| Formula | Space group | Case | experimental value | Functional | Remark | Result |
|---|---|---|---|---|---|---|
| orthorhombic Pt2Ca2Ge | Fdd2, no. 43 | point defect V_Pt^{×}, 30-atom supercell | - | DFT-HSE06 | - | density of states N(E) averaged over approximately E_F ± 0.4 eV 0.303 states/eV per atom |
| tetragonal SnGaAu4Sb2 (100) | I4/mmm, no. 139 | thickness t = 8.4 Å | - | DFT (LDA) | doubtful: it includes the strain energy of another functional's geometry | E_surf 0.7 J m⁻² |
| monoclinic VLaOSe2 | C2/m, no. 12 | - | a = 11.711, b = 3.886, c = 8.436 Å (single crystal, single-crystal X-ray diffraction, on the paper's own axes) | DFT-r2SCAN | - | a-axis lattice constant 11.75 Å; cell length b 3.889 Å; unit-cell parameter c 8.490 Å; calculated density 6.228 g/cm^3; mean nearest-neighbour (NN) spacing 2.367 Å; β angle of the conventional unit cell 90.09 deg |
| chalcopyrite magnesium silicon phosphide | I-42d, no. 122 | point defect W_Si, 1 out of 10 | - | DFT-PBEsol | - | substitution energy E_sub 2.4 eV |
| orthorhombic Rh8ZrSb2 (001) | Immm, no. 71 | thickness t = 12.1 Å | - | DFT-r2SCAN | - | E_surf 1.8 J m⁻² |
| orthorhombic Au4NpLaGe4 | Cmmm, no. 65 | - | - | DFT-PBEsol | - | atomic volume 20 Å³ per atom |
| rhombohedral Cd6MgSe6Te | R3m, no. 160 | point defect Te_i^{×}, 42 atoms per supercell, pure elements as reference | - | DFT-HSE06 | doubtful: it includes the strain energy of another functional's geometry | formation energy E_f 2.0 eV |
| LaIrSbO | P4/nmm | neutral Ir-on-La antisite, 32-atom cell | - | r2SCAN-L | - | density of states N(E) averaged over approximately E_F ± 0.4 eV 0.279 states/eV per atom |